First-principles data

Compound & Symmetry & System & Method & Remark & Result & experiment \\
\hline
ilmenite-type GeMgO3 & R-3, rhombohedral & Se replacing Ge, 1 of 8 replaced & AM05 & - & calculated max. energy gap near E_F 2.716 eV; calculated HOMO-LUMO gap 2.716 eV & undoped GeMgO3 (Pbca): optical gap = 5.68 eV (polycrystal, 295 K, diffuse reflectance) \\
ordered HfS0.8Se1.2 & P-1, triclinic & - & HSE06+D3(BJ) & - & calculated max. energy gap near E_F 1.345 eV; calculated HOMO-LUMO gap 1.345 eV & HfS0.8Se1.2 (alloy, CdI2-type layered hexagonal, P-3m1): band gap = 1.54 eV (300 K, optical absorption) \\
HfAt4 & P-1 & Bi substituting for Hf, 1 in 6 & HSE06+D3(BJ) & - & calculated max. energy gap near E_F 2.284 eV; calculated HOMO-LUMO gap 0.000 eV & - \\
F6HgNi & R-3, rhombohedral & neutral missing Ni atom, cell size N_atoms = 32 & DD-r2SCANH & doubtful & calculated max. energy gap near E_F 0.773 eV & - \\
monoclinic O2Zr & P2_1/c, monoclinic & Lu replacing Zr, dopant: Lu, 6.25% & HSE06 & doubtful: the cell isn't fully relaxed & calculated max. energy gap near E_F 3.741 eV; calculated HOMO-LUMO gap 1.602 eV; net spin magnetic moment per cell 1 μ_B; largest local spin magnetic moment μ_spin 0.775 μ_B & undoped O2Zr (P21/c): band gap = 5.5 eV \\
spinel O4Sc2Zn & - & - & DSH & - & calculated max. energy gap near E_F 6.300 eV; calculated HOMO-LUMO gap 6.300 eV & - \\
K2N2O5 & P1 & neutral K vacancy (6-fold site), 54-atom cell & HSE06 & - & calculated max. energy gap near E_F 3.091 eV; calculated HOMO-LUMO gap 0.284 eV; net spin magnetic moment per cell 1 μ_B; largest local spin magnetic moment μ_spin 0.125 μ_B & - \\
delafossite ScCuO2 & R-3m & Te substituting for Sc, 1 in 7 & r2SCAN+rVV10 & - & calculated max. energy gap near E_F 0.741 eV; calculated HOMO-LUMO gap 0.541 eV & undoped ScCuO2 (3-layer polytype, R-3m): optical gap = 3.88 eV (powder, UV-vis absorption spectra) \\
Al2Ga3N6Sc & R3, rhombohedral & O replacing N (site 2 of 4), 1 of 24 replaced & HSE06 & - & calculated max. energy gap near E_F 3.507 eV; calculated HOMO-LUMO gap 0.000 eV & - \\
GeHfO4 & I4_1/amd, tetragonal & - & B3LYP & - & calculated max. energy gap near E_F 6.399 eV; calculated HOMO-LUMO gap 6.399 eV & - \\
As4In7P3 & R3, rhombohedral & - & HSE06 & - & calculated max. energy gap near E_F 0.785 eV; calculated HOMO-LUMO gap 0.785 eV & - \\
Al2S4Sr & Cccm, orthorhombic & neutral Sr antisite on the Al site, cell size N_atoms = 28 & HSE06 & - & calculated max. energy gap near E_F 3.092 eV; calculated HOMO-LUMO gap 0.000 eV & - \\
GeSb2Te4 & R3m & - & HSE06 & - & calculated max. energy gap near E_F 0.415 eV; calculated HOMO-LUMO gap 0.415 eV & - \\
MgZn2S2Se & Cm & neutral Zn vacancy (next to 2 S and 2 Se), 36-atom cell & HSE06 & - & calculated max. energy gap near E_F 2.352 eV; calculated HOMO-LUMO gap 0.157 eV; net spin magnetic moment per cell 2 μ_B; largest local spin magnetic moment μ_spin 0.448 μ_B & - \\
MgCd15Se8Te8 & P3m1 & - & HSE06 & - & calculated max. energy gap near E_F 1.116 eV; calculated HOMO-LUMO gap 1.116 eV & - \\
AlCl6Co & - & Ge replacing Co in a sheet, 1 of 4 replaced & HSE06 & doubtful: the cells may be in different spin or electronic states, so their differences needn't come from the stated change & calculated max. energy gap near E_F 0.821 eV; calculated HOMO-LUMO gap 0.821 eV; net spin magnetic moment per cell 11 μ_B; largest local spin magnetic moment μ_spin 3.065 μ_B & - \\
AlAs4Ga6Sb3 & Cm, monoclinic & - & B3LYP & - & calculated max. energy gap near E_F 0.376 eV; calculated HOMO-LUMO gap 0.376 eV & - \\
AsS2 & - & neutral missing S atom (next to 1 S) in a sheet, cell size N_atoms = 30 & HISS & - & calculated max. energy gap near E_F 2.808 eV; calculated HOMO-LUMO gap 2.808 eV & - \\
βII-FeLi2O4Si & - & Cr replacing Fe, 1 of 4 replaced & r2SCAN0 & - & calculated max. energy gap near E_F 4.405 eV; calculated HOMO-LUMO gap 4.405 eV; net spin magnetic moment per cell 16 μ_B; largest local spin magnetic moment μ_spin 3.513 μ_B & - \\
Al2As3Ga5Sb4 & Imm2, orthorhombic & neutral As antisite on the Sb site (next to 1 Al and 3 Ga), cell size N_atoms = 28 & HISS & - & calculated max. energy gap near E_F 1.025 eV; calculated HOMO-LUMO gap 1.025 eV & - \\
Al5As3Ga2P4 & P1, triclinic & neutral H interstitial, cell size N_atoms = 28 & HSE06 & - & calculated max. energy gap near E_F 1.849 eV; calculated HOMO-LUMO gap 0.000 eV & - \\
In4Te2SeS & R3m & P substituting for Te (site 2 of 2), 1 in 8 & HSE06+D3(BJ) & - & calculated max. energy gap near E_F 0.599 eV; calculated HOMO-LUMO gap 0.000 eV & - \\
SrAgP & P63/mmc & As substituting for P, 1 in 8 & HSE03 & - & calculated max. energy gap near E_F 0.664 eV; calculated HOMO-LUMO gap 0.664 eV & - \\
chalcopyrite AlCuS2 & - & Cr replacing Cu, 1 of 10 replaced & DD-RSH-CAM & - & calculated max. energy gap near E_F 2.790 eV; calculated HOMO-LUMO gap 2.790 eV; net spin magnetic moment per cell 5 μ_B; largest local spin magnetic moment μ_spin 4.129 μ_B & undoped AlCuS2 (I-42d): band gap = 3.45 eV \\
ordered Mg0.5Hg0.5Te & Pmn2_1, orthorhombic & Cd replacing Hg, 1 of 8 replaced & HSE06 & - & calculated max. energy gap near E_F 1.481 eV; calculated HOMO-LUMO gap 1.481 eV & - \\
ordered Cd0.5Zn0.5O & P2, monoclinic & - & HSE06 & - & calculated max. energy gap near E_F 1.447 eV; calculated HOMO-LUMO gap 1.447 eV & - \\
Al2CaO4 & P2_1/m, monoclinic & P replacing O (site 2 of 4), dopant: P, 3.12% & LDA & - & calculated max. energy gap near E_F 2.103 eV; calculated HOMO-LUMO gap 0.553 eV & - \\
CaNiF6 & R-3 & O substituting for F, 1 in 24 & HSE06 & - & calculated max. energy gap near E_F 3.131 eV; calculated HOMO-LUMO gap 3.131 eV; net spin magnetic moment per cell 1 μ_B; largest local spin magnetic moment μ_spin 0.933 μ_B & - \\
AgAl2CuSe4 & I-42m, tetragonal & - & HSE06 & - & calculated max. energy gap near E_F 1.785 eV; calculated HOMO-LUMO gap 1.785 eV & - \\
AsH4NaO5 & P2_1/m, monoclinic & Si replacing As, 1 of 4 replaced & r2SCAN+D3(BJ) & - & calculated max. energy gap near E_F 3.554 eV; calculated HOMO-LUMO gap 1.372 eV & - \\
AcClO & P4/nmm, tetragonal & neutral missing O atom, cell size N_atoms = 24 & HSE06 & - & calculated max. energy gap near E_F 4.071 eV; calculated HOMO-LUMO gap 1.633 eV & - \\
GeOSe2Sr & P2_12_12_1, orthorhombic & La replacing Sr, 1 of 8 replaced & HSE06 & - & calculated max. energy gap near E_F 1.724 eV; calculated HOMO-LUMO gap 0.875 eV; net spin magnetic moment per cell 1 μ_B; largest local spin magnetic moment μ_spin 0.205 μ_B & undoped GeOSe2Sr (P212121): band gap = 3.16 eV (UV-vis diffuse reflectance) \\